Computed values

PET-OMAD-S (machine-learned potential) gives Li6PBi (P-6m2) (+0.75% biaxial strain in the (0001) plane) (remark: without LO-TO splitting) a top zone-centre optical mode of 476 cm-1.
PBEsol gives Na₂PtCl₆ (Fm3̄m, no. 225) (remark: without LO-TO splitting) a top zone-centre optical mode of 360 cm-1.
PBEsol predicts that YAl₃O₆ (R3̄, no. 148) (remark: without LO-TO splitting) has a top zone-centre optical mode of 690 cm-1.
LDA predicts that HfZrSi₂O₈ (I4̄m2, no. 119) (+3% biaxial strain in the (001) plane) (remark: without LO-TO splitting) has a top zone-centre optical mode of 990 cm-1. When unstrained HfZrSi2O8 (alloy, I41/amd) is measured, the highest zone-centre phonon is 1014 cm⁻¹ (Raman spectroscopy).
PET-OMat-S (machine-learned potential) predicts that Mg₅S₄Se (R3m, no. 160) (remark: without LO-TO splitting) has a top zone-centre optical mode of 396 cm-1.
LDA predicts that InGaSeTe (R3m, no. 160) (remark: without LO-TO splitting) has a top zone-centre optical mode of 258 cm-1.
MACE-MPA-0 (machine-learned potential) gives CrWSb₂ (P3̄m1, no. 164) (remark: doubtful: it relaxed to a cell whose proportions differ from the given one's by over 8%; without LO-TO splitting) a top zone-centre optical mode of 219 cm-1.
Tersoff (force field) predicts that Ge₅Si (Imm2, no. 44) (-3% uniaxial strain along [100]) (remark: without LO-TO splitting) has a top zone-centre optical mode of 437 cm-1.
LDA predicts that TiInO₃ (R3c, no. 161) (remark: without LO-TO splitting) has a top zone-centre optical mode of 690 cm-1.
PBEsol gives copper aluminum telluride (CuAlTe₂) (P3m1, no. 156) (remark: without LO-TO splitting) a top zone-centre optical mode of 347 cm-1.
MACE-MPA-0 (machine-learned potential) predicts that CrTa (Cmmm, no. 65) (on the lattice of GaTa) (remark: without LO-TO splitting) has a top zone-centre optical mode of 135 cm-1.
LDA gives ZrTi₃O₈ (Cmmm, no. 65) (+4.5% shear strain between [100] and [010]) (remark: without LO-TO splitting) a top zone-centre optical mode of 808 cm-1.
LDA gives a nanosheet of germanium monoselenide (GeSe) (+1.5% biaxial strain in its plane) (remark: without LO-TO splitting) a top zone-centre optical mode of 244 cm-1.
PBE gives Al₃N₂P (P3m1, no. 156) (remark: without LO-TO splitting) a top zone-centre optical mode of 689 cm-1.
PBE gives NaAuTe (P4/nmm, no. 129) (remark: without LO-TO splitting) a top zone-centre optical mode of 144 cm-1.
RPBE gives beryllium telluride (BeTe) (F4̄3m, no. 216) (remark: without LO-TO splitting) a top zone-centre optical mode of 444 cm-1. In the lab, BeTe (F-43m) shows a highest zone-centre phonon of 461 cm⁻¹ (film, Raman scattering).